[RPBE] Mg₂Ti₄O₉ (0001) surface (space group P-3c1): adsorption energy of H by RPBE = -0.65 eV
[DFT (PBEsol)] body-centered cubic V (4 1 1) surface: work function = 3.88 eV; vs lab value: V (Im-3m): work function = 4.3 eV